Simulation summary

With r²SCAN0, we obtain for CuAlTe2 in I-42d (on the r2SCAN+rVV10 structure) a calculated band gap of 3.12 eV. Experimentally, it has a band gap of 2.06 eV.